Calculations on Na2YScSe2S2 (space group P2/m) with r²SCAN+D3(BJ) (remark: doubtful) yield an electron effective mass of 0.65 electron masses.
Calculations on GaAlS3 (space group Cmc2_1) with SCAN+rVV10 yield a hole mass (harmonic mean over directions) of 1.058 m_e.
With r²SCAN+D3(BJ), we obtain for BiSbTe3 (space group C2/m) a highest zone-centre vibration of the computed cell of 163.4 cm⁻¹ and an energy of mixing from Sb2Te3 and Bi2Te3 in the P-3m1 structure of 1.807 meV/atom.
Calculations on Na3Ag2AuCl6 (space group C2/m) with RS-DDH yield a calculated band gap of 6.20 eV.
Calculations on Co4NiPtGa6 (space group I4/mmm) (at 10 GPa) with DFT-LDA yield a density of states within about 0.4 eV of the Fermi level of 0.432 states/eV per atom.
Calculations on NaLuPoTe (space group R-3m) with DFT (PBEsol) yield a formation energy of -1.10 eV per atom.
In experiments on Ga2Se3 (Cc), the volume is 24.56 Å³/atom (diffraction). With r2SCAN meta-GGA, we obtain for Ga2Se3 (space group R-3c) a volume of 21.5 Å³ per atom.
Calculations on K2NaLiTe2 (space group P-4m2) with AK13 yield an electron effective mass of 0.68 electron masses.
Calculations on LuZnNO (space group P4/mmm) with PET-OMat-S (machine-learned potential) yield a bulk modulus of 160 GPa.
With HSE06 hybrid DFT, we obtain for Mg7Sn (space group P-6m2) (remark: doubtful) a density of states within about 0.2 eV of the Fermi level of 0.410 states/eV per atom.
Calculations on Pb2Sb2O7 (space group Imma) with HSE06 hybrid DFT yield a calculated band gap of 3.14 eV.
With HISS, we obtain for ScPtZn (space group I4mm) a calculated band gap of 0.00 eV.